Calculated properties

Q: What does hybrid DFT (HSE06) give for monoclinic C3Ge5 (Cm) (remark: without LO-TO splitting)?
A: The highest zone-center phonon frequency is 949 cm⁻¹.

Q: What does DFT (r2SCAN) give for monoclinic Cd2MgS4Zn (Pm) (remark: without LO-TO splitting)?
A: The highest zone-center phonon frequency is 338 cm⁻¹.

Q: What does DFT (PBEsol) give for rhombohedral B2BaO6Pb (R-3) (+1% biaxial strain in the (10-10) plane) (remark: without LO-TO splitting)?
A: The highest zone-center phonon frequency is 1196 cm⁻¹.

Q: What does HSEsol give for monoclinic Cl2HfI4Rb2 (C2/m) (+0.5% uniaxial strain along [100]) (remark: without LO-TO splitting)?
A: The highest zone-center phonon frequency is 298 cm⁻¹.

Task: estimate the DFT (r2SCAN) result for hexagonal BrFr6IS2 (P-6m2) (remark: without LO-TO splitting).
Answer: highest zone-center phonon frequency 218 cm⁻¹

Q: What does vdW-DF-cx give for orthorhombic silicon ditelluride (Ibam) (-0.75% biaxial strain in the (001) plane) (remark: without LO-TO splitting)?
A: The highest zone-center phonon frequency is 391 cm⁻¹.

Task: estimate the rVV10 result for rhombohedral Cl6Na2Ru (R-3) (on the lattice of Na2RuBr6) (remark: without LO-TO splitting).
Answer: highest zone-center phonon frequency 295 cm⁻¹

Task: estimate the PET-MAD-S 1.6 (machine-learned potential) result for monoclinic SSeSn5Te3 (Cm) (remark: without LO-TO splitting).
Answer: highest zone-center phonon frequency 203 cm⁻¹

Task: estimate the DFT (PBEsol) result for chalcopyrite cadmium germanium diarsenide (remark: without LO-TO splitting).
Answer: highest zone-center phonon frequency 259 cm⁻¹
Experiment gives CdGeAs2 (I-42d) a highest zone-centre phonon of 273.7 cm⁻¹ (room-temperature micro-Raman).

Task: estimate the MACE-MPA-0 (machine-learned potential) result for tetragonal AsCuNa2S4 (I-42m) (remark: without LO-TO splitting).
Answer: highest zone-center phonon frequency 327 cm⁻¹

Task: estimate the PET-MAD-S 1.6 (machine-learned potential) result for orthorhombic Lu2S2Se (Immm) (remark: without LO-TO splitting).
Answer: highest zone-center phonon frequency 308 cm⁻¹

Task: estimate the SevenNet-l3i5 (machine-learned potential) result for cubic BaF6W (Fm-3m) (-2% uniaxial strain along [001]) (remark: without LO-TO splitting).
Answer: highest zone-center phonon frequency 613 cm⁻¹

Task: estimate the MACE-MPA-0 (machine-learned potential) result for orthorhombic B4Nb3 (Immm) (-2.4% biaxial strain in the (100) plane) (remark: without LO-TO splitting).
Answer: highest zone-center phonon frequency 815 cm⁻¹

Q: What does HSE06+D3 give for monoclinic BaClO (C2/m) (remark: without LO-TO splitting)?
A: The highest zone-center phonon frequency is 892 cm⁻¹.

Task: estimate the MACE-MPA-0 (machine-learned potential) result for KGaGeS4 (I-4) (remark: without LO-TO splitting).
Answer: highest zone-center phonon frequency 354 cm⁻¹

Q: What does rVV10 give for monoclinic BiIn2SbSe4Te2 (Cm) (remark: without LO-TO splitting)?
A: The highest zone-center phonon frequency is 171 cm⁻¹.

Task: estimate the DFT (PBEsol) result for orthorhombic LaNi3Zn2 (Cmmm) (remark: without LO-TO splitting).
Answer: highest zone-center phonon frequency 273 cm⁻¹

Task: estimate the rVV10 result for trigonal Hf2SSe5Zr (P3m1) (at 1 GPa) (remark: without LO-TO splitting).
Answer: highest zone-center phonon frequency 305 cm⁻¹

Q: What does hybrid DFT (HSE06) give for rhombohedral Cd2Pb2S3Se (R-3m) (+2.4% shear strain between [1-100] and [0001]) (remark: without LO-TO splitting)?
A: The highest zone-center phonon frequency is 251 cm⁻¹.

Task: estimate the MACE-MPA-0 (machine-learned potential) result for tetragonal Ge2HfNbSc2 (P-4m2) (on the lattice of Sc2TiNbGe2) (remark: without LO-TO splitting).
Answer: highest zone-center phonon frequency 233 cm⁻¹

Q: What does MACE-MPA-0 (machine-learned potential) give for CrB-type nickel monoboride (-3% uniaxial strain along [010]) (remark: without LO-TO splitting)?
A: The highest zone-center phonon frequency is 721 cm⁻¹.

Q: What does MACE-MPA-0 (machine-learned potential) give for tetragonal CGe4Si5 (I-4m2) (remark: without LO-TO splitting)?
A: The highest zone-center phonon frequency is 496 cm⁻¹.

Task: estimate the DFT (PBEsol) result for rhombohedral Li2PPb2Sb (R3m) (remark: without LO-TO splitting).
Answer: highest zone-center phonon frequency 261 cm⁻¹

Q: What does hybrid DFT (HSE06) give for orthorhombic Fe5Ga (Cmmm) (remark: doubtful; without LO-TO splitting)?
A: The highest zone-center phonon frequency is 293 cm⁻¹.